{"formula": "BaSrHgAs2", "sg": "P3m1", "case": "(11-20) surface, 4.6 Å film", "xc": "DFT (PBEsol)", "ionization energy [eV]": 4.0}
{"formula": "Ti3Ta3Al2C4", "sg": "#156", "case": "Ga at the Al position (GaAl) (next to 6 Al and 6 Ta), 1/8 substitution", "xc": "SCAN", "near-Fermi-level density of states (DOS, window half-width ≈ 0.4 eV) [states/eV per atom]": 0.302}
{"formula": "digold trioxide (Au2O3)", "sg": "#43", "case": "(010) slab, thickness t = 9.6 Å", "xc": "SevenNet-0+D3(BJ) (machine-learned potential)", "specific surface energy [J/m2]": 1.0}
{"formula": "Fe2PtPd", "sg": "#47", "case": "(110) slab, thickness t = 6.5 Å", "xc": "DFT-LDA", "WF [eV]": 5.1}
{"formula": "ZrSnO4", "sg": "#141", "case": "(001) slab, thickness t = 3.4 Å", "xc": "PBE0@PBE", "electron affinity [eV]": 5.1}
{"formula": "NbMo3S8", "sg": "Pmm2", "case": "Fe substituting for Mo (site 1 of 3), 1 in 6", "xc": "PBE+D3(BJ)", "near-Fermi-level density of states (DOS, window half-width ≈ 0.4 eV) [states/eV per atom]": 0.401, "spin polarisation of the electronic states near the Fermi level [%]": 15.96, "net spin magnetisation per cell [μ_B]": 1.434, "largest single-site spin moment (m_max) [μ_B]": 1.191}
{"formula": "SiGe2N4", "sg": "#11", "case": "(010) slab, thickness t = 4.5 Å", "xc": "DFT (PBEsol)", "electron affinity [eV]": 5.5}
{"formula": "CdAsO3", "case": "nanosheet", "xc": "DFT (PBEsol)", "average nearest-neighbor distance [angstrom]": 1.859, "distance between the outermost atomic planes [angstrom]": 2.912, "unit-cell parameter a [angstrom]": 5.431, "avg. distance from As to its 3 NNs [angstrom]": 1.733}
{"formula": "SnSi7Ge8", "sg": "#216", "xc": "r2SCAN meta-GGA", "Vickers hardness (empirical model) [GPa]": 8.867, "longitudinal acoustic velocity (polycrystalline average) [km s⁻¹]": 6.125, "vt (polycrystal) [km s⁻¹]": 3.740, "θD from the mean sound velocity [K]": 437.8}
{"formula": "Zr2V2GeSi", "sg": "#99", "case": "neutral Ge antisite on the Zr site (Ge_Zr) (5-fold site), 24-atom simulation cell", "xc": "DFT (PBEsol)", "mean outward relaxation of the nearest neighbours around the defect [angstrom]": 0.028, "maximum displacement of a host atom from its unrelaxed position [angstrom]": 0.178}
{"formula": "Hf3ZrS4Se4", "sg": "P3m1", "case": "sheet, 2 layers", "xc": "HSE06@PBE", "remark": "doubtful", "ionization energy [eV]": 6.2}
{"formula": "corundum-type indium sesquioxide", "sg": "#167", "xc": "SevenNet-l3i5 (machine-learned potential)", "volume [Å³ per atom]": 13, "experimental value": "volume = 12.61 Å³/atom (diffraction)"}
{"formula": "TeSO6", "sg": "#148", "case": "neutral vacant Te site (VTe), 32-atom simulation cell", "xc": "DFT-LDA", "net spin magnetisation per cell [μ_B]": 6, "largest single-site spin moment (m_max) [μ_B]": 0.389}
{"formula": "Li2RhGa", "sg": "F-43m", "case": "(110) surface, 6.3 Å film", "xc": "DFT (PBEsol)", "near-Fermi-level density of states (DOS, window half-width ≈ 0.2 eV) [states/eV per atom]": 0.249}
{"formula": "B2NP", "sg": "#160", "case": "(11-20) slab, thickness t = 7.2 Å", "xc": "vdW-DF-cx", "calculated smallest valence-to-conduction band gap at the same k-point [eV]": 0.796}
{"formula": "LaSb2FeO6", "sg": "#146", "case": "Sn at the Sb position (SnSb) (site 1 of 2), 1/6 substitution", "xc": "DFT (PBEsol)", "ΔE_sub [eV]": 0.3}